We ran r2SCAN+U+rVV10, corrected for spin-orbit coupling on CdCl2-type NiI2 [R-3m] and found that its energy of formation is -0.27 eV per atom. In experiments on NiI2 (R-3m), the formation enthalpy is -96.4 kJ/mol (at 298 K, from a review of thermodynamic data).

When rock-salt AgCl [Fm-3m] is calculated with B3LYP, the energy of formation is -0.65 eV per atom. Measurements on AgCl (Fm-3m) find a formation enthalpy of -127.1 kJ/mol (chlorargyrite, 298.15 K).

When SrGa2S4 [Fddd] is calculated with r2SCAN-L, the energy of formation is -1.33 eV per atom.

When zinc-blende GaP is calculated with HSE, the energy of formation is -0.52 eV per atom. Measurements on it find a formation enthalpy of -100.4 kJ/mol (zincblende, 298.15 K).

When NaBaP$_{3}$O$_{9}$ [P2$_{1}$2$_{1}$2$_{1}$] is calculated with r²SCAN, the energy of formation is -2.63 eV per atom.

When full-Heusler Ni$_{2}$ZrSn is calculated with rev-vdW-DF2, the energy of formation is -0.54 eV per atom.

We ran BEEF-vdW on rock-salt YS [Fm-3m] and found that its energy of formation is -2.01 eV per atom.

We ran HSE on Rb2CO3 [P21/c] and found that its energy of formation is -1.79 eV per atom. Experimentally, Rb2CO3 (P21/c) has a formation enthalpy of -1136 kJ/mol, or -1.9623 eV/atom (298 K).

When Sm$_{4}$GaSbS$_{9}$ [Aea2] is calculated with vdW-DF-cx, the energy of formation is -1.66 eV per atom.

We ran r2SCAN+D4 on Cs$_{2}$Ba$_{3}$(P$_{2}$O$_{7}$)$_{2}$ [P2$_{1}$2$_{1}$2$_{1}$] and found that its energy of formation is -2.88 eV per atom.

We ran HSE06+D3 on PbTaSe$_{2}$ [P-6m2] and found that its energy of formation is -0.78 eV per atom.

When Ba$_{2}$YGaTe$_{5}$ [Cmc2$_{1}$] is calculated with rVV10, the energy of formation is -1.31 eV per atom.

We ran RPBE on 1T-TiSe$_{2}$ (remark: it relaxed far from the starting structure) and found that its energy of formation is -1.08 eV per atom.

When Th$_{3}$N$_{4}$ [R-3m] is calculated with HSE06+D3, the energy of formation is -1.79 eV per atom. Experimentally, it has a formation enthalpy of -1300 kJ/mol, or -1.93 eV/atom (298 K).

When In4Se3 [Pnnm] is calculated with rVV10, the energy of formation is -0.43 eV per atom.

When LaV$_{2}$Al$_{20}$ [Fd-3m] is calculated with r2SCANh, the energy of formation is -0.24 eV per atom.